r²SCAN+rVV10 gives a two-dimensional crystal of ordered Sn0.5Ge0.5S2 (P2/m, #10) (2 ML) a CBM depth below vacuum of 5.6 eV.
PBEsol gives the (0001) surface of VGaSb (P3112) (6.9 Å film) (remark: doubtful) a DOS within ~0.2 eV of EF of 0.848 states/eV per atom, a spin polarization near the Fermi level of -10.99 % and a maximum local spin moment of 1.704 μB.
PBEsol gives Zr2VTaC2N2 (Pm, #6) a DOS within ~0.4 eV of EF of 0.649 states/eV per atom, a spin polarization near the Fermi level of 0.14 %, a maximum local spin moment of 0.174 μB and an excess enthalpy over a mechanical mixture of P3m1 TaZrCN and P3m1 VZrCN of 7.772 meV per atom.
Experimentally, Sn4Au (Aea2) has a volume of 24.84 Å³/atom (diffraction). PBE predicts that η-Sn4Au (Ccce, #68) has a mean atomic volume of 26 A^3/atom.
PBEsol gives the TiYGe(100) surface (P4/nmm, #129) (4.0-Å-thick slab) a vacuum work function of 3.2 eV.
HSE06@PBE predicts that Pb3SnO4 (I4mm, #107) has a theoretical minimum vertical band gap of 2.647 eV.
Experiment gives bulk HfO2 (monoclinic, P21/c) a band gap of 5.54 eV (single crystal, optical measurement quoted from earlier work). PBEsol gives the ferroelectric orthorhombic hafnium dioxide(100) surface (5.2-Å-thick slab) a theoretical band-gap energy of 4.1 eV.
PBEsol gives the TiGeO4(100) surface (Cmmm, #65) (9.6-Å-thick slab) a surface energy γ of 0.8 J/m².
PBE+D3(BJ) gives VSe2 (P-3m1) a magnetic moment of 0.2 μ_B/atom.
Experimentally, undoped LiCl (Fm-3m) has an optical gap of 8.6 eV (lowest absorption peak). PBE+D4 predicts that a selenium-on-chlorine substitution (Se_{Cl}) in B1 lithium chloride (substituted fraction x = 1/27) has a theoretical largest energy gap near the Fermi level of 5.020 eV and a theoretical energy gap between occupied and unoccupied states of 0.000 eV.
PBE+D3(BJ) gives a two-dimensional crystal of Bi2Te2S (R3m, #160) (3 ML) a nearest-neighbor distance averaged over all atoms of 2.973 Å, a thickness between the outermost atoms of 26.85 Å and an average layer-to-layer distance of 9.784 Å.
GLLB-SC gives ordered MgSn0.5Si0.5P2 (I-4, #82) an electron band mass of 0.51 m_0.
optB86b-vdW gives a two-dimensional crystal of ordered SnTe0.25S0.75Se (P3m1, #156) (1-layer slab) a theoretical band-gap energy of 0.7 eV.
r2SCAN gives TiHfMgO5 (Amm2, #38) an orientationally averaged effective hole mass (harmonic average) of 2.986 m_0.
PBEsol predicts that neutral tellurium on the antimony site (Te_{Sb}) in a sheet of BiSbTe3 (20-atom host supercell) (remark: doubtful) has a vacuum work function of 4.5 eV.
PBE gives VTiO4 (Pmn2_1, #31) an a-axis lattice constant of 3.842 Å, a unit cell dimension b of 3.701 Å, a c lattice constant of 9.696 Å, a ρ of 3.922 g cm⁻³, a nearest-neighbor distance averaged over all atoms of 1.861 Å and a shortest nearest-neighbor distance of 1.751 Å.